Compound & Space group & experiment & Method & Remark & Result \\
\hline
trigonal AlSiCN & P3m1, #156 & - & Boltzmann equation in r2SCAN & - & fraction of the phonon thermal conductivity carried by interband tunneling at 300 K (r2SCAN BTE) 0.02 %; anisotropy factor κ$_{lat}$(max)/κ$_{lat}$(min) at T = 300 K from the BTE with the r2SCAN meta-GGA 1.44; κ$_{lat}$ along the lowest-conductivity axis (T = 300 K, BTE, r²SCAN) 231.93 W/(m·K); mean relative spectral width of the phonon modes at 300 K from Boltzmann transport theory at the r²SCAN level 0.18 %; r²SCAN-calculated mean κ$_{ph}$ at 300 K 300.2 W/(m·K) \\
AlSiTe3 & P-31m & - & Boltzmann equation in r2SCAN+D4 & - & fraction of the phonon thermal conductivity carried by interband tunneling at 300 K (r2SCAN BTE) 3.42 %; average κ$_{L}$ at 300 K (BTE, r2SCAN) 4.70 W/(m·K); mean relative phonon linewidth at 300 K (dispersion-corrected r2SCAN) 2.1 %; κ$_{lat}$ along the lowest-conductivity axis (T = 300 K, BTE, r²SCAN) 1.02 W/(m·K); ratio of the largest to the smallest principal lattice thermal conductivity at 300 K in r2SCAN with van der Waals interactions 6.41 \\
monoclinic PbLa$_{2}$Te$_{4}$ (lead lanthanum telluride) & C2/m, #12 & - & Boltzmann equation in r2SCAN+rVV10 & - & fraction of the phonon thermal conductivity carried by interband tunneling at 300 K (r2SCAN BTE) 10.14 %; anisotropy factor κ$_{lat}$(max)/κ$_{lat}$(min) at T = 300 K from the BTE with the r2SCAN meta-GGA 1.73; κ$_{lat}$ along the lowest-conductivity axis (T = 300 K, BTE, r²SCAN) 0.70 W/(m·K); mean relative spectral width of the phonon modes at 300 K from Boltzmann transport theory at the r²SCAN level 3.52 %; average κ$_{L}$ at 300 K (BTE, r2SCAN) 0.95 W/(m·K) \\
rhombohedral CdInSbTe & R3m, #160 & - & Boltzmann equation in r2SCAN & - & fraction of the phonon thermal conductivity carried by interband tunneling at 300 K (r2SCAN BTE) 0.86 %; maximum-to-minimum directional phonon thermal conductivity ratio at 300 K from the r²SCAN functional 1.05; lowest directional κ$_{L}$ at 300 K (r2SCAN) 5.80 W/(m·K); r2SCAN average phonon linewidth-to-frequency ratio at 300 K 1.6 %; average κ$_{L}$ at 300 K (BTE, r2SCAN) 5.98 W/(m·K) \\
Al2SiTe & I-42d & - & Boltzmann equation in r2SCAN+rVV10 & - & fraction of the phonon thermal conductivity carried by interband tunneling at 300 K (r2SCAN BTE) 0.69 %; anisotropy factor κ$_{lat}$(max)/κ$_{lat}$(min) at T = 300 K from the BTE with the r2SCAN meta-GGA 1.11; κ$_{lat}$ along the lowest-conductivity axis (T = 300 K, BTE, r²SCAN) 14.97 W/(m·K); mean relative spectral width of the phonon modes at 300 K from Boltzmann transport theory at the r²SCAN level 0.69 %; average κ$_{L}$ at 300 K (BTE, r2SCAN) 16.09 W/(m·K) \\
orthorhombic ordered Ga$_{0.2}$Al$_{0.8}$Sb & Imm2, #44 & - & Boltzmann equation in r2SCAN+rVV10 & - & fraction of the phonon thermal conductivity carried by interband tunneling at 300 K (r2SCAN BTE) 0.46 %; anisotropy factor κ$_{lat}$(max)/κ$_{lat}$(min) at T = 300 K from the BTE with the r2SCAN meta-GGA 1.28; κ$_{lat}$ along the lowest-conductivity axis (T = 300 K, BTE, r²SCAN) 32.62 W/(m·K); mean relative spectral width of the phonon modes at 300 K from Boltzmann transport theory at the r²SCAN level 0.32 %; isotropically averaged lattice contribution to the thermal conductivity at 300 K (vdW-corrected r2SCAN) 37.02 W/(m·K) \\
tetragonal BeZnSi$_{2}$As$_{4}$ & I$\bar{4}$, #82 & - & Boltzmann equation in r2SCAN & - & fraction of the phonon thermal conductivity carried by interband tunneling at 300 K (r2SCAN BTE) 0.15 %; anisotropy factor κ$_{lat}$(max)/κ$_{lat}$(min) at T = 300 K from the BTE with the r2SCAN meta-GGA 1.11; κ$_{lat}$ along the lowest-conductivity axis (T = 300 K, BTE, r²SCAN) 36.45 W/(m·K); mean relative spectral width of the phonon modes at 300 K from Boltzmann transport theory at the r²SCAN level 0.41 %; average κ$_{L}$ at 300 K (BTE, r2SCAN) 39.22 W/(m·K); mean phonon thermal conductivity κ$_{ph}$ at 300 K and 20 nm grain size calculated with the r2SCAN functional 4.42 W/(m·K) \\
rhombohedral BiScS$_{3}$ (bismuth scandium sulfide) & R3c, #161 & - & Boltzmann equation in r2SCAN & - & fraction of the phonon thermal conductivity carried by interband tunneling at 300 K (r2SCAN BTE) 16.29 %; anisotropy factor κ$_{lat}$(max)/κ$_{lat}$(min) at T = 300 K from the BTE with the r2SCAN meta-GGA 1.23; κ$_{lat}$ along the lowest-conductivity axis (T = 300 K, BTE, r²SCAN) 2.09 W/(m·K); mean relative spectral width of the phonon modes at 300 K from Boltzmann transport theory at the r²SCAN level 3.78 %; r²SCAN-calculated mean κ$_{ph}$ at 300 K 2.25 W/(m·K) \\
tetragonal Ga$_{2}$SiTe & I$\bar{4}$2d, #122 & - & Boltzmann equation in r2SCAN & - & fraction of the phonon thermal conductivity carried by interband tunneling at 300 K (r2SCAN BTE) 0.88 %; anisotropy factor κ$_{lat}$(max)/κ$_{lat}$(min) at T = 300 K from the BTE with the r2SCAN meta-GGA 1.12; κ$_{lat}$ along the lowest-conductivity axis (T = 300 K, BTE, r²SCAN) 10.92 W/(m·K); mean relative spectral width of the phonon modes at 300 K from Boltzmann transport theory at the r²SCAN level 0.58 %; average κ$_{L}$ at 300 K (BTE, r2SCAN) 11.82 W/(m·K); mean phonon thermal conductivity κ$_{ph}$ at 300 K and 50 nm grain size calculated with the r2SCAN functional 4 W/(m·K) \\
monoclinic ordered ZnTe$_{0.5}$S$_{0.5}$ & Cm, #8 & - & Boltzmann equation in r2SCAN & - & fraction of the phonon thermal conductivity carried by interband tunneling at 300 K (r2SCAN BTE) 0.82 %; anisotropy factor κ$_{lat}$(max)/κ$_{lat}$(min) at T = 300 K from the BTE with the r2SCAN meta-GGA 1.27; κ$_{lat}$ along the lowest-conductivity axis (T = 300 K, BTE, r²SCAN) 9.64 W/(m·K); mean relative spectral width of the phonon modes at 300 K from Boltzmann transport theory at the r²SCAN level 1.67 %; average κ$_{L}$ at 300 K (BTE, r2SCAN) 10.90 W/(m·K) \\
tetragonal Cu$_{2}$InAlS$_{4}$ (copper indium aluminum sulfide) & I$\bar{4}$, #82 & - & Boltzmann equation in r2SCAN & - & fraction of the phonon thermal conductivity carried by interband tunneling at 300 K (r2SCAN BTE) 2.05 %; anisotropy factor κ$_{lat}$(max)/κ$_{lat}$(min) at T = 300 K from the BTE with the r2SCAN meta-GGA 1.09; κ$_{lat}$ along the lowest-conductivity axis (T = 300 K, BTE, r²SCAN) 5.92 W/(m·K); mean relative spectral width of the phonon modes at 300 K from Boltzmann transport theory at the r²SCAN level 3.57 %; r²SCAN-calculated mean κ$_{ph}$ at 300 K 6.29 W/(m·K) \\
akimotoite (magnesium metasilicate) & R$\bar{3}$, #148 & MgSiO3 (enstatite, Pbca): thermal conductivity = 4.34 W/(m K) (293 K) & Boltzmann equation in r2SCAN & - & fraction of the phonon thermal conductivity carried by interband tunneling at 300 K (r2SCAN BTE) 1.86 %; anisotropy factor κ$_{lat}$(max)/κ$_{lat}$(min) at T = 300 K from the BTE with the r2SCAN meta-GGA 1.40; κ$_{lat}$ along the lowest-conductivity axis (T = 300 K, BTE, r²SCAN) 20.13 W/(m·K); mean relative spectral width of the phonon modes at 300 K from Boltzmann transport theory at the r²SCAN level 0.87 %; r²SCAN-calculated mean κ$_{ph}$ at 300 K 25.4 W/(m·K) \\
orthorhombic barium yttrium oxide & Pnma, #62 & thermal conductivity = 3.9 W/(m K) (polycrystal, 88% dense, 298 K, laser flash with Neumann-Kopp heat capacity) & Boltzmann equation in r2SCAN & - & fraction of the phonon thermal conductivity carried by interband tunneling at 300 K (r2SCAN BTE) 7.14 %; maximum-to-minimum directional phonon thermal conductivity ratio at 300 K from the r²SCAN functional 2.55; lowest directional κ$_{L}$ at 300 K (r2SCAN) 3.38 W/(m·K); r2SCAN average phonon linewidth-to-frequency ratio at 300 K 2.1 %; average κ$_{L}$ at 300 K (BTE, r2SCAN) 5.32 W/(m·K) \\
orthorhombic ordered Sc$_{0.25}$Al$_{0.75}$N & Amm2, #38 & - & Boltzmann equation in r2SCAN & - & fraction of the phonon thermal conductivity carried by interband tunneling at 300 K (r2SCAN BTE) 0.00 %; anisotropy factor κ$_{lat}$(max)/κ$_{lat}$(min) at T = 300 K from the BTE with the r2SCAN meta-GGA 1.67; κ$_{lat}$ along the lowest-conductivity axis (T = 300 K, BTE, r²SCAN) 70.24 W/(m·K); r2SCAN average phonon linewidth-to-frequency ratio at 300 K 0.3 %; r²SCAN-calculated mean κ$_{ph}$ at 300 K 86.54 W/(m·K) \\
monoclinic CaSnI$_{4}$ (calcium tin iodide) & C2/m, #12 & - & Boltzmann equation in r2SCAN+rVV10 & relaxed again to an a axis 7% shorter than its try's & fraction of the phonon thermal conductivity carried by interband tunneling at 300 K (r2SCAN BTE) 6.43 %; anisotropy factor κ$_{lat}$(max)/κ$_{lat}$(min) at T = 300 K from the BTE with the r2SCAN meta-GGA 3.80; κ$_{lat}$ along the lowest-conductivity axis (T = 300 K, BTE, r²SCAN) 0.39 W/(m·K); mean relative spectral width of the phonon modes at 300 K from Boltzmann transport theory at the r²SCAN level 3.55 %; average κ$_{L}$ at 300 K (BTE, r2SCAN) 1.02 W/(m·K) \\
orthorhombic Sc$_{2}$SeS$_{2}$ & Immm, #71 & - & Boltzmann equation in r2SCAN & - & fraction of the phonon thermal conductivity carried by interband tunneling at 300 K (r2SCAN BTE) 1.44 %; anisotropy factor κ$_{lat}$(max)/κ$_{lat}$(min) at T = 300 K from the BTE with the r2SCAN meta-GGA 1.69; κ$_{lat}$ along the lowest-conductivity axis (T = 300 K, BTE, r²SCAN) 7.62 W/(m·K); mean relative spectral width of the phonon modes at 300 K from Boltzmann transport theory at the r²SCAN level 1.46 %; average κ$_{L}$ at 300 K (BTE, r2SCAN) 10.12 W/(m·K); mean phonon thermal conductivity κ$_{ph}$ at 300 K and 50 nm grain size calculated with the r2SCAN functional 4.9 W/(m·K) \\
LaLuO3 & Pnma & - & Boltzmann equation in r2SCAN & - & fraction of the phonon thermal conductivity carried by interband tunneling at 300 K (r2SCAN BTE) 16.13 %; anisotropy factor κ$_{lat}$(max)/κ$_{lat}$(min) at T = 300 K from the BTE with the r2SCAN meta-GGA 1.05; κ$_{lat}$ along the lowest-conductivity axis (T = 300 K, BTE, r²SCAN) 2.79 W/(m·K); mean relative spectral width of the phonon modes at 300 K from Boltzmann transport theory at the r²SCAN level 4.11 %; average κ$_{L}$ at 300 K (BTE, r2SCAN) 2.86 W/(m·K) \\
Ga2GeTe & I-42d & - & Boltzmann equation in r2SCAN & - & fraction of the phonon thermal conductivity carried by interband tunneling at 300 K (r2SCAN BTE) 1.52 %; anisotropy factor κ$_{lat}$(max)/κ$_{lat}$(min) at T = 300 K from the BTE with the r2SCAN meta-GGA 1.10; κ$_{lat}$ along the lowest-conductivity axis (T = 300 K, BTE, r²SCAN) 9.18 W/(m·K); mean relative spectral width of the phonon modes at 300 K from Boltzmann transport theory at the r²SCAN level 0.92 %; average κ$_{L}$ at 300 K (BTE, r2SCAN) 9.81 W/(m·K); mean phonon thermal conductivity κ$_{ph}$ at 300 K and 20 nm grain size calculated with the r2SCAN functional 2.55 W/(m·K) \\
AgCuCdSiTe4 & I-4 & - & Boltzmann equation in r2SCAN+rVV10 & - & fraction of the phonon thermal conductivity carried by interband tunneling at 300 K (r2SCAN BTE) 4.21 %; ratio of the largest to the smallest principal lattice thermal conductivity at 300 K in r2SCAN with van der Waals interactions 1.18; lowest directional κ$_{L}$ at 300 K (r2SCAN+vdW) 1.77 W/(m·K); mean relative phonon linewidth at 300 K (dispersion-corrected r2SCAN) 3.0 %; average κ$_{L}$ at 300 K (BTE, r2SCAN) 1.98 W/(m·K) \\
orthorhombic BeGeN$_{2}$ & Pna2$_{1}$, #33 & - & Boltzmann equation in r2SCAN & - & fraction of the phonon thermal conductivity carried by interband tunneling at 300 K (r2SCAN BTE) 0.22 %; anisotropy factor κ$_{lat}$(max)/κ$_{lat}$(min) at T = 300 K from the BTE with the r2SCAN meta-GGA 1.06; lowest directional κ$_{L}$ at 300 K (r2SCAN) 65.2 W/(m·K); mean relative spectral width of the phonon modes at 300 K from Boltzmann transport theory at the r²SCAN level 0.24 %; average κ$_{L}$ at 300 K (BTE, r2SCAN) 67.24 W/(m·K) \\
monoclinic Cd$_{2}$ZnTe$_{3}$ (cadmium zinc telluride) & Cc, #9 & - & Boltzmann equation in r2SCAN+rVV10 & - & fraction of the phonon thermal conductivity carried by interband tunneling at 300 K (r2SCAN BTE) 3.06 %; anisotropy factor κ$_{lat}$(max)/κ$_{lat}$(min) at T = 300 K from the BTE with the r2SCAN meta-GGA 1.11; κ$_{lat}$ along the lowest-conductivity axis (T = 300 K, BTE, r²SCAN) 3.81 W/(m·K); mean relative spectral width of the phonon modes at 300 K from Boltzmann transport theory at the r²SCAN level 1.87 %; average κ$_{L}$ at 300 K (BTE, r2SCAN) 4.04 W/(m·K) \\
monoclinic Ca$_{2}$Sn$_{3}$O$_{8}$ (calcium tin oxide) & C2/m, #12 & - & Boltzmann equation in r2SCAN & - & fraction of the phonon thermal conductivity carried by interband tunneling at 300 K (r2SCAN BTE) 2.56 %; anisotropy factor κ$_{lat}$(max)/κ$_{lat}$(min) at T = 300 K from the BTE with the r2SCAN meta-GGA 1.75; κ$_{lat}$ along the lowest-conductivity axis (T = 300 K, BTE, r²SCAN) 7.33 W/(m·K); mean relative spectral width of the phonon modes at 300 K from Boltzmann transport theory at the r²SCAN level 1.28 %; r²SCAN-calculated mean κ$_{ph}$ at 300 K 10.5 W/(m·K) \\
rhombohedral CdAlSbSe & R3m, #160 & - & Boltzmann equation in r2SCAN & - & fraction of the phonon thermal conductivity carried by interband tunneling at 300 K (r2SCAN BTE) 1.00 %; anisotropy factor κ$_{lat}$(max)/κ$_{lat}$(min) at T = 300 K from the BTE with the r2SCAN meta-GGA 1.21; lowest directional κ$_{L}$ at 300 K (r2SCAN) 7.60 W/(m·K); mean relative spectral width of the phonon modes at 300 K from Boltzmann transport theory at the r²SCAN level 1.00 %; average κ$_{L}$ at 300 K (BTE, r2SCAN) 8.70 W/(m·K) \\
monoclinic Cd$_{2}$Ge$_{2}$As$_{3}$P & C2, #5 & - & Boltzmann equation in r2SCAN+rVV10 & - & fraction of the phonon thermal conductivity carried by interband tunneling at 300 K (r2SCAN BTE) 0.87 %; anisotropy factor κ$_{lat}$(max)/κ$_{lat}$(min) at T = 300 K from the BTE with the r2SCAN meta-GGA 1.07; κ$_{lat}$ along the lowest-conductivity axis (T = 300 K, BTE, r²SCAN) 6.85 W/(m·K); mean relative spectral width of the phonon modes at 300 K from Boltzmann transport theory at the r²SCAN level 1.20 %; isotropically averaged lattice contribution to the thermal conductivity at 300 K (vdW-corrected r2SCAN) 7.16 W/(m·K) \\